Crystal; Space group; System; Functional; Remark; Result; observed
tetragonal RuRhPt2Al4; P4mm, tetragonal; neutral missing Al atom (next to 8 Pt), 32-atom supercell; TM; -; mean density of states in a window of roughly ±0.4 eV centred on EF 0.296 states/eV per atom; -
rhombohedral TiNb2Mo4Al(10-10) surface; R-3m, rhombohedral; 6.5 Å thick layer; r2SCAN+SOC; doubtful: it includes the strain energy of another functional's geometry; specific surface energy 2.68 J m-2; -
orthorhombic Ga(010) surface; Cmcm, orthorhombic; 4.0 Å thick layer; LDA+SOC; -; work function Φ 4.64 eV; Ga (Cmce): work function 4.2 eV
SrH2S2; P-3m1; -; r2SCAN+D3(BJ); -; electron effective mass 0.62 m_0; -
monoclinic Hf3VS8; P2/m, monoclinic; -; r2SCAN+D3(BJ); -; "mean density of states in a window of roughly ±0.4 eV centred on EF 0.239 states/eV per atom; spin polarisation in the vicinity of the Fermi level 73.66 %; highest spin magnetic moment among all atomic sites 1.227 μ_B"; -
tetragonal NpCuPO; P4/nmm, tetragonal; -; PBEsol; -; net spin moment 0.76 Bohr magnetons per atom; -
hexagonal La3NiAlS7; P63, hexagonal; -; HSE06; not the ground state; "calculated maximum gap around the Fermi energy 2.655 eV; calculated E_LUMO − E_HOMO 2.655 eV; highest spin magnetic moment among all atomic sites 1.511 μ_B"; -
monoclinic Sr3MgHf2Zr2Sb8; C2/m, monoclinic; -; PET-OMat-S (machine-learned potential); -; atomic volume 29.4 Å³/atom; -
trigonal Mg2Al2Se3Te2; P-3m1, trigonal; -; HSE06+D3; -; electron effective mass 0.31 m_0; -
monoclinic Ca5ZnO6; C2/m, monoclinic; Bi replacing Ca (site 3 of 3), 1 in every 20 substituted; HSE06; doubtful: it includes the strain energy of another functional's geometry; energy of substitution 7.15 eV; -
rhombohedral InSnBr3; R-3, rhombohedral; -; HSE06; -; calculated energy band gap 2.50 eV; -
tetragonal MgGeP2; I-42d, tetragonal; Pt replacing Mg, 1 in every 8 substituted; optB88-vdW; doubtful: it includes the strain energy of another functional's geometry; energy of substitution 1.35 eV; -
RhNi; I41/amd; (100) surface, 7.2 Å film; r²SCAN; doubtful: the cells may be in different spin or electronic states, so their differences needn't come from the stated change; work function Φ 5.07 eV; -
rhombohedral CaMgSn2O6; R3, rhombohedral; -; HSE06; -; atomic volume 12.3 Å³/atom; -
RhHg2; P4/mmm; -; r2SCAN+SOC; -; mean density of states in a window of roughly ±0.4 eV centred on EF 0.388 states/eV per atom; -
AgAl; -; film, in (100) orientation,, ~9 Å thick ({110} of the parent cubic lattice), outermost Al replaced by Ga; HSE06; -; calculated energy band gap 0.00 eV; -
triclinic Ca3LaPt8; P1, triclinic; neutral missing Pt atom (site 4 of 4), 36-atom supercell; HSE06; -; mean density of states in a window of roughly ±0.4 eV centred on EF 0.491 states/eV per atom; -
YRh3Sn2; P6mm; -; r²SCAN; -; "cell length a 5.681 Å; unit-cell edge length c 4.217 Å"; -
AgFeO2; -; film, in (001) orientation,, film thickness ~10 Å, plane indexed on the ordered lattice; HSE06; doubtful: the run may have ended in a false, metastable or unconverged electronic or spin state; highest spin magnetic moment among all atomic sites 2.562 μ_B; -
trigonal Th2N2S(11-20) surface; P-3m1, trigonal; 15.9 Å thick layer; HISS+SOC; -; calculated energy band gap 2.61 eV; -
monoclinic ZrTi3O8; Pm, monoclinic; -; HSE06; -; calculated energy band gap 4.21 eV; -
orthorhombic InAl4P3As2; Imm2, orthorhombic; -; PET-MAD-S 1.6 (machine-learned potential); -; Debye characteristic temperature from elastic data 399.6 K; -
WAlN2; P3m1; (11-20) surface, 4.5 Å film; HSE06; -; calculated Eg (direct) 0.635 eV; -
hexagonal W3MoC4; P-6m2, hexagonal; -; rev-vdW-DF2; -; mean density of states in a window of roughly ±0.4 eV centred on EF 0.177 states/eV per atom; -
gersdorffite-P213 (NiAsS); -; neutral missing S atom, 24-atom supercell; LDA; -; mean density of states in a window of roughly ±0.4 eV centred on EF 0.486 states/eV per atom; -
hexagonal Mg2PdGa3; P63/mmc, hexagonal; Al replacing Ga, 1 in every 18 substituted; PBEsol; -; mean density of states in a window of roughly ±0.4 eV centred on EF 0.272 states/eV per atom; -
cubic Cr4SnS8(001) surface; F-43m, cubic; 15.0 Å thick layer; PBEsol+DMFT; -; "maximum long-time d-shell magnetic moment in the paramagnetic phase 3.103 μ_B; highest instantaneous on-site magnetic moment of the d electrons 3.328 μ_B"; -
cubic BaSrSi(110) surface; F-43m, cubic; 5.5 Å thick layer; MS-B86bl; -; E_vac − E_CBM 1.82 eV; -
VRu; -; (110) film, about 13 Å thick, with Cu for the outermost Ru; PBEsol; -; net spin moment 0.24 Bohr magnetons per atom; -
trigonal Nb2TiSiC4; P3m1, trigonal; Ta replacing Nb (site 2 of 2), 1 in every 8 substituted; r²SCAN; -; mean density of states in a window of roughly ±0.4 eV centred on EF 0.406 states/eV per atom; -
cubic Ba2TiNbO6; Fm-3m, cubic; neutral native Ba interstitial, 30-atom supercell; HSEsol; -; mean density of states in a window of roughly ±0.4 eV centred on EF 0.201 states/eV per atom; -
CrB-type MnB; -; Ni replacing Mn, 1 in every 12 substituted; HSE06; doubtful; energy of substitution -0.05 eV; -